Simulation summary

Crystal  Space group  System  Method  Remark  Result  measured
Ti4S5Se2Te  P3m1  -  r2SCAN+D3(BJ)  -  energy of formation -1.25 eV per atom  -
InGaB4As6  Cm  -3% uniaxial strain along [001], other dimensions held  HSE06  -  calculated smallest direct gap 0.964 eV; energy relative to the unstrained cell 11.44 meV/atom; uniaxial stress, positive in tension -7.965 GPa  -
Sc2CoSn  P4/mmm  -  LDA  -  volume 17.6 Å³ per atom  -
Ta2Nb2VN5  P-6m2  -  PBEsol  -  volume 10.2 Å³ per atom  -
PdPtBi2O8  P2/m  -0.5% biaxial strain in the (100) plane  PBEsol+DMFT  -  largest instantaneous moment of a d shell 1.145 μB  -
HfZr2N  Cmmm  -  SevenNet-l3i5 (machine-learned potential)  -  energy of formation -0.84 eV per atom  -
BaCaMg4P4  Cmmm  -  HSE06  -  energy of formation -0.92 eV per atom  -
C8H7NO2  P21  -  rVV10  -  lowest optical phonon at the zone centre (negative if imaginary) 38.81 cm⁻¹  -
Cu6SnTeS8  F-43m  -  optB88-vdW  -  density of states within about 0.4 eV of the Fermi level 0.557 states/eV per atom  -
Mg2MnCl6  C2/m  no spin  r2SCAN+rVV10  -  lattice constant a 13.04 Å; lattice constant b 3.519 Å; lattice constant c 8.418 Å; density 2.821 g/cm³; mean distance to the nearest neighbour 2.413 Å  -
In2SiO  I-42d  -  SevenNet-l3i5 (machine-learned potential)  -  energy of formation -0.36 eV per atom  -
La4Tl2O  I4/mmm  -  MACE-MPA-0 (machine-learned potential)  -  bulk modulus 51 GPa  -
SrLa2Cu3Ag3  P-62m  +1.6% uniaxial strain along [11-20]  r²SCAN  -  mean transverse strain -0.673 %  -
BeZnSeTe  Pmm2  -3% biaxial strain in the (010) plane  PBEsol  -  lowest optical phonon at the zone centre (negative if imaginary) 78.94 cm⁻¹  -
Ni3CuAl6  P3m1  +2.25% shear strain between [1-100] and [0001]  SevenNet-0 (machine-learned potential)  -  energy relative to the unstrained cell 0.758 meV/atom; shear stress 0.768 GPa  -
Fe5Co3B8  Cm  -  PBEsol+DMFT  -  largest lasting moment of a d shell in the paramagnet 1.069 μB; largest instantaneous moment of a d shell 1.927 μB; mass enhancement of the quasiparticles 2.189  -
W3S2Se2Te2  P3m1  at 1 GPa  HSE06+D3  -  volume 20.8 Å³ per atom  -
Bi2GaSbTe6  Pm  -  rVV10  -  energy of formation -0.16 eV per atom  -
CaNi4O8  R-3m  -  LDA  doubtful: it includes the strain energy of another functional's geometry  energy of formation -1.48 eV per atom  -
La3LuSc2O9  P3m1  -3% biaxial strain in the (0001) plane  r²SCAN  -  energy relative to the unstrained cell 21.96 meV/atom; mean in-plane stress, positive in tension -8.332 GPa  -
MgGa2HfO6  R3  +3% uniaxial strain along [0001]  HSE06  -  mean transverse strain -0.618 %  -
Ta4Rh4As3P  Pm  -  HSE06  -  energy of formation -0.78 eV per atom  -
Cs4CdZnSi2  C2/m  -  PBEsol  -  hole mass (harmonic mean over directions) 0.418 m_e  -
wurtzite InSb  P63mc  +2.4% uniaxial strain along [0001]  r²SCAN  -  volume 35.8 Å³ per atom  unstrained InSb (F-43m): volume = 33.98 Å³/atom (diffraction)
K4CuBr5  R3m  -  HSE06  -  calculated smallest direct gap 3.007 eV  -
AgCa2GaTe4  I-42m  -  RS-DDH  -  calculated smallest direct gap 2.233 eV  -
RbHg2InTe4  I222  -  rSCAN  doubtful: it includes the strain energy of another functional's geometry  energy of formation -0.54 eV per atom  -
Cs2RbTl3I6  C2/m  -1.2% biaxial strain in the (001) plane  PET-OMat-S (machine-learned potential)  -  volume 50.8 Å³ per atom  -
RbAlP  C2/m  +1.6% uniaxial strain along [010], other dimensions held  r²SCAN  -  mean electron mass 0.48 electron masses  -
MgHg4S2Se3  R3m  on the lattice of MgCd4S2Se3  r²SCAN  -  calculated band gap 0.00 eV  -
MgPdO3  P63/mmc  -  PBEsol  -  static permittivity 7.2  -
ordered Hf0.5Zr0.5C  P-3m1  -  PBEsol  -  volume 12.5 Å³ per atom  -